- Cs₂NaIrCl₆ in Fm3̄m, #225, [110] axis strained uniaxially by +0.8%: r²SCAN+D3(BJ) (remark: without LO-TO splitting) top zone-centre optical mode 333 cm^-1
- 8H-SiC in P63mc, -1.5% uniaxial strain along [1-100]: PBEsol (remark: without LO-TO splitting) top zone-centre optical mode 949 cm^-1 [expt.: unstrained SiC (3C (zinc blende), F-43m): highest zone-centre phonon = 797.5 cm⁻¹ (292 K, FTIR reflectance)]